First-principles data

Li3UO4 (I4/mmm), +3% uniaxial strain along [100] by hybrid DFT (HSE06) → calculated band-gap energy 3.5 eV
RuPt (P-3m1, #164) by DFT (LDA) → calculated band-gap energy 0.0 eV
Cs2K2OBr2 (I4/mmm, #139), lattice fixed to that of Cs2K2OI2 by vdW-DF-C09 → calculated band-gap energy 1.3 eV
Cs2Na2SeTe (P4mm, #99) by hybrid DFT (HSE06) → calculated band-gap energy 2.8 eV
Cd3Hg2S4Te (Imm2, #44), at 2 gigapascals by r2SCAN50 → calculated band-gap energy 3.0 eV
Ge2BiSbSe5 (Cm), +1% uniaxial strain along [100], other dimensions held by hybrid DFT (HSE06) → calculated band-gap energy 0.4 eV
barium metagermanate (BaGeO3) (R-3, #148) by DFT (PBEsol) → calculated band-gap energy 3.4 eV
CaZrGeO5 (C2/c, #15), +1.6% (001) biaxial strain by DD-RSH-CAM → calculated band-gap energy 7.3 eV
MoPt2-type WPt2, at 8 gigapascals by HISS → calculated band-gap energy 0.0 eV
Na2Ga2O2SSe (Pm, #6), -1% (001) biaxial strain by evGW0@r2SCAN → calculated band-gap energy 4.5 eV
La2ScInN (P4/mmm, #123) by hybrid DFT (HSE06) → calculated band-gap energy 0.0 eV
hcp Ag (P63/mmc), +2% biaxial strain in the (11-20) plane, other dimensions held by hybrid DFT (HSE06) → calculated band-gap energy 0.0 eV; vs measured: unstrained Ag (Fm-3m): band gap = 0 eV (a metal, no gap)
InGeS3 (C2/m, #12) by HSE06+D3(BJ) → calculated band-gap energy 1.5 eV
CsYSTe (R3m, #160) by hybrid DFT (HSE06) → calculated band-gap energy 2.0 eV
MgCdSe2 (R3m) by HISS+SOC → calculated band-gap energy 2.4 eV
ordered MgS0.8Te0.2 (I-4m2, #119), +2% (001) biaxial strain by hybrid DFT (HSE06) → calculated band-gap energy 2.7 eV
CuAu5Ga2 (I4/mmm, #139) by HSE03 → calculated band-gap energy 0.0 eV
SbTaO4 (I41/a) by GW (G₀W₀@HSE06) → calculated band-gap energy 3.6 eV; vs measured: SbTaO4 (phase not stated): band gap = 3.7 eV (powder)
SrHfO3 (R3c), on the lattice of SrTiO3 by DD-RSH-CAM → calculated band-gap energy 7.6 eV; vs measured: unstrained SrHfO3 (cubic perovskite, Pm-3m): band gap = 6.1 eV
Sr3GaO (Pm-3m, #221) by TM → calculated band-gap energy 0.0 eV
LaCuO3 (R-3c, #167), -1.2% strain applied along the [0001] axis by hybrid DFT (HSE06) → calculated band-gap energy 0.0 eV
hafnium germanate (HfGeO4) (Pmmm, #47) by hybrid DFT (HSE06) → calculated band-gap energy 3.0 eV
In2Al5Sb7 (R3m, #160), lattice fixed to that of In2Ga5Sb7 by GW (G₀W₀@r2SCAN) → calculated band-gap energy 1.3 eV
CaZrP2O8 (P-3m1, #164) by r2SCANh+SOC → calculated band-gap energy 5.0 eV
AuGeSb (P213) by r2SCAN+rVV10 → calculated band-gap energy 0.0 eV
Mg5SSeTe3 (R3m), +0.8% uniaxial strain along [0001] by hybrid DFT (HSE06) → calculated band-gap energy 2.5 eV
B2PSb (R3m, #160), +1% strain applied along the [11-20] axis by DFT (PBEsol) (remark: doubtful: the gap is so narrow that the bands may be crossed or inverted) → calculated band-gap energy 0.1 eV
HfRuIrIn (F-43m) by r2SCAN+rVV10 → calculated band-gap energy 0.0 eV
CaMgSi3 (Pmn21) by TM → calculated band-gap energy 0.0 eV
K4H3Br (Pmmm) by vdW-DF3-opt2 → calculated band-gap energy 3.4 eV
MoCr8 (I4/mmm) by WC → calculated band-gap energy 0.0 eV
CsIrTe2 (R-3m, #166), +2.25% [0001] uniaxial strain, lateral dimensions fixed by hybrid DFT (HSE06) → calculated band-gap energy 1.6 eV